First-principles data

When monoclinic Zr$_2$Lu$_2$O$_7$ (C2/m) is calculated with HSE, the atomic volume is 16 A^3/atom.

We ran PET-OMat-S (machine-learned potential) on rhombohedral Mn$_4$Si$_3$Ge (R3) and found that its atomic volume is 12 A^3/atom.

When orthorhombic CuNa$_2$CsO$_2$ (Fmmm) is calculated with HSE, the atomic volume is 18 A^3/atom.

We ran PET-OMat-S+D3(BJ) (machine-learned potential) on Sc2Te3 (R-3c) and found that its atomic volume is 29 A^3/atom. Measurements on Sc2Te3 (Fddd) find a volume of 29.41 Å³/atom (298 K, diffraction).